Simulation summary

We ran PET-OMAD-S (machine-learned potential) on CuGaBTe₄ (I4̄) (remark: without LO-TO splitting) and found that its highest Γ-point phonon frequency is 558 cm⁻¹. When NiZnGe₂ (P3̄m1) is calculated with DFT (PBEsol) (remark: without LO-TO splitting), the highest Γ-point phonon frequency is 269 cm⁻¹. When BaYAs (I4/mmm) is calculated with SevenNet-l3i5 (machine-learned potential) (remark: without LO-TO splitting), the highest Γ-point phonon frequency is 166 cm⁻¹. We ran PET-OMat-S (machine-learned potential) on MoCo₂ (Fd3̄m) (remark: without LO-TO splitting) and found that its highest Γ-point phonon frequency is 394 cm⁻¹. We ran DFT (LDA) on In₃PAs₂ (I4̄m2) (remark: without LO-TO splitting) and found that its highest Γ-point phonon frequency is 305 cm⁻¹. When Heusler LuCu₂In (Fm3̄m) (under 15 GPa) is calculated with DFT (PBEsol) (remark: without LO-TO splitting), the highest Γ-point phonon frequency is 211 cm⁻¹. We ran DFT (PBE) on PbZnTe₂ (I4/mcm) (remark: without LO-TO splitting) and found that its highest Γ-point phonon frequency is 176 cm⁻¹. When Mg₂HgSeTe₂ (I4̄m2) (+3.6% equibiaxial strain in (001)) is calculated with PET-MAD-S 1.6 (machine-learned potential) (remark: without LO-TO splitting), the highest Γ-point phonon frequency is 266 cm⁻¹. We ran CHGNet 0.3.0+D3(BJ) (machine-learned potential) on ordered ZnS₀.₅Se₀.₅ (P4̄m2) (remark: without LO-TO splitting) and found that its highest Γ-point phonon frequency is 266 cm⁻¹. When PdNi₃Si₈ (Cmmm) is calculated with SevenNet-0 (machine-learned potential) (remark: without LO-TO splitting), the highest Γ-point phonon frequency is 328 cm⁻¹. We ran DFT (PBE) on ordered SrZr₀.₅Ti₀.₅O₃ (P4/mmm) (under 5 GPa) (remark: without LO-TO splitting) and found that its highest Γ-point phonon frequency is 822 cm⁻¹. We ran PET-OMAD-S (machine-learned potential) on 2H-silicon (uniaxial strain ε = +0.8% along [0001]) (remark: without LO-TO splitting) and found that its highest Γ-point phonon frequency is 499 cm⁻¹. As measured, unstrained Si (4-layer polytype, P63/mmc) has a highest zone-centre phonon of 516 cm⁻¹ (powder, Raman at room temperature). When Ge₃Si₂C (Cm) is calculated with GFN1-xTB (tight binding) (remark: without LO-TO splitting), the highest Γ-point phonon frequency is 676 cm⁻¹. When Pb2SnTiO6 (P4/mmm) is calculated with MACE-MPA-0 (machine-learned potential) (remark: without LO-TO splitting), the highest Γ-point phonon frequency is 725 cm⁻¹. We ran LAK on cubic niobium nitride (remark: without LO-TO splitting) and found that its highest Γ-point phonon frequency is 375 cm⁻¹. When BaGa2H2 (P-3m1) (+3% uniaxial strain along [0001]) is calculated with DFT (PBEsol) (remark: without LO-TO splitting), the highest Γ-point phonon frequency is 1400 cm⁻¹. When rock-salt barium oxide (Fm3̄m) (under 2 GPa) is calculated with PET-MAD-S 1.6+D3(BJ) (machine-learned potential) (remark: without LO-TO splitting), the highest Γ-point phonon frequency is 135 cm⁻¹. Measurements on BaO (Fm-3m) at ambient pressure find a highest zone-centre phonon of 146 cm⁻¹ (infrared TO mode). When rock-salt lead selenide (+1.6% equibiaxial strain in (001)) is calculated with DFT (r2SCAN) (remark: without LO-TO splitting), the highest Γ-point phonon frequency is 34 cm⁻¹. Experimentally, unstrained PbSe (NaCl type, Fm-3m) has a zone-centre TO phonon of 44 cm⁻¹ (77 K). When cubic perovskite potassium magnesium hydride is calculated with SevenNet-l3i5 (machine-learned potential) (remark: without LO-TO splitting), the highest Γ-point phonon frequency is 899 cm⁻¹. When ordered Zr₀.₅Ti₀.₅O₂ (C2/m) (+0.75% equibiaxial strain in (010)) is calculated with PET-OMat-S (machine-learned potential) (remark: without LO-TO splitting), the highest Γ-point phonon frequency is 816 cm⁻¹. In experiments on unstrained Zr0.5Ti0.5O2 (zirconium titanate, Zr/Ti disordered, Pbcn), the highest zone-centre phonon is 790 cm⁻¹ (powder, Raman spectroscopy). When Mg₂PdZn (P4/mmm) (uniaxial strain ε = +0.5% along [001]) is calculated with revPBE (remark: without LO-TO splitting), the highest Γ-point phonon frequency is 262 cm⁻¹. We ran BKS (force field) on low quartz (silica) (+1% equibiaxial strain in (0001)) (remark: without LO-TO splitting) and found that its highest Γ-point phonon frequency is 1228 cm⁻¹. Measurements on unstrained SiO2 (P3221) find a highest zone-centre phonon of 1157 cm⁻¹ (1.5 K, infrared reflectivity fit). When LuWAs₃ (R3̄c) is calculated with PET-MAD-S 1.6 (machine-learned potential) (remark: without LO-TO splitting), the highest Γ-point phonon frequency is 276 cm⁻¹. When alpha-lithium nitride (+1% equibiaxial strain in (0001)) is calculated with DFT (PBEsol) (remark: without LO-TO splitting), the highest Γ-point phonon frequency is 692 cm⁻¹. We ran PET-MAD-S 1.6 (machine-learned potential) on NbMoTe₃ (P2₁/m) (remark: without LO-TO splitting) and found that its highest Γ-point phonon frequency is 260 cm⁻¹. We ran DFT (r2SCAN) on rock-salt sodium bromide (Fm3̄m) (remark: without LO-TO splitting) and found that its highest Γ-point phonon frequency is 125 cm⁻¹. As measured, NaBr (Fm-3m) has a highest zone-centre phonon of 135 cm⁻¹ (film, far-infrared transmission). When ordered InGa₀.₅Al₀.₅O₃ (Cm) is calculated with MACE-MPA-0 (machine-learned potential) (remark: without LO-TO splitting), the highest Γ-point phonon frequency is 687 cm⁻¹. We ran PET-OMAD-S (machine-learned potential) on ordered Si₀.₅Ge₀.₅ (P3m1) (under 2 GPa) (remark: without LO-TO splitting) and found that its highest Γ-point phonon frequency is 488 cm⁻¹. As measured, Si0.5Ge0.5 (diamond-type random alloy, Fd-3m) has a highest zone-centre phonon of 490 cm⁻¹ (film, 300 K, Raman scattering). When Ni₃Ag₃Bi₂ (Pm) is calculated with PET-OMat-S (machine-learned potential) (remark: without LO-TO splitting), the highest Γ-point phonon frequency is 197 cm⁻¹. When PbZrO3 (P4mm) is calculated with MACE-MPA-0 (machine-learned potential) (remark: without LO-TO splitting), the highest Γ-point phonon frequency is 552 cm⁻¹. When MgHgF4 (Cmmm) (+0.8% biaxial strain in the (100) plane) is calculated with DFT (PBE) (remark: without LO-TO splitting), the highest Γ-point phonon frequency is 449 cm⁻¹. When cubic lanthanum aluminate (Pm3̄m) (ε = +3% along [111], all other strain components zero) is calculated with DFT (PBEsol) (remark: without LO-TO splitting), the highest Γ-point phonon frequency is 654 cm⁻¹.